Calculated properties

At the DFT (PBEsol) level, sodium hydride (No. 225) shows a Poisson's ratio from the Hill-averaged bulk and shear moduli of 0.172, a polycrystalline longitudinal elastic wave velocity vl of 5.961 km s⁻¹, a transverse sound velocity vt of the polycrystalline aggregate of 3.753 km s⁻¹ and a Debye temperature from elastic constants of 513.4 K.

At the r²SCAN+rVV10 level, FeIr₂Ni (No. 119) shows a cell volume per atom of 12.8 Å³ per atom.

According to AM05, CsH₂K (No. 160) has an effective mass of electrons of 0.46 m_0.

According to DFT (PBEsol), GeSiSn₃ (No. 160) ([11̄00], [0001] shear strain component = +3.6%) has an elastic strain energy of 3.078 meV atom⁻¹ and a shear stress σs of 0.925 GPa.

Experiment gives InAs (F-43m) a volume of 27.79 Å³/atom (diffraction). At the DFT (r2SCAN) level, wurtzite indium monoarsenide (No. 186) shows a cell volume per atom of 28.5 Å³ per atom.

According to MACE-MPA-0 (machine-learned potential), Y2Cu2Ga (Cmmm) has a G_Hill of 29.51 GPa, a polycrystalline Young's modulus (Hill) of 77.78 GPa, a Poisson's ratio from the Hill-averaged bulk and shear moduli of 0.318, a polycrystalline longitudinal elastic wave velocity vl of 4.243 km s⁻¹, a transverse sound velocity vt of the polycrystalline aggregate of 2.193 km s⁻¹ and a Debye temperature from elastic constants of 268.1 K.

According to hybrid DFT (HSE06), SrPb5Te6 (C2/m) has a theoretical minimum direct band gap of 1.573 eV.

At the hybrid DFT (HSE06) level, mercuric molybdate (No. 15) (-2.4% (100) biaxial strain) shows a theoretical VBM–CBM gap of 3.45 eV.

According to HSEsol, I₂K₃N₄Na (No. 8) has a D(E) averaged from about 0.2 eV below to about 0.2 eV above EF of 0.363 states/eV per atom.

At the MACE-MPA-0 (machine-learned potential) level, La₂O₆PtZn (No. 148) shows a ΔEf of -2.34 eV per atom.

According to hybrid DFT (HSE06), LiInCu4 (F-43m) has a D(E) averaged from about 0.2 eV below to about 0.2 eV above EF of 0.349 states/eV per atom.

At the DFT (r2SCAN) level, Co₄GeSi (No. 74) shows a net magnetic moment μ of 0.67 μB/atom.